DFT-HSE06 gives GaAl2P3 (No. 156) (under an applied pressure of 1.5 GPa) a computed electronic band gap of 2.23 eV.
DFT-PBEsol gives InGaSe2 (No. 31) an average lattice thermal conductivity at 300 K of 3.253 W/mK and a mean κ_lat of the monoisotopic crystal at T = 300 K of 3.282 W/mK.
DFT (LDA) predicts that C16 Zr2Ni (I4/mcm) has a mean atomic volume of 17.1 Å³ per atom. In experiments on it, the volume is 18.47 Å³/atom (diffraction).
DFT-r2SCAN predicts that TiTaCu2Ge4 (No. 99) has a DOS within ~0.2 eV of EF of 0.185 states/eV per atom.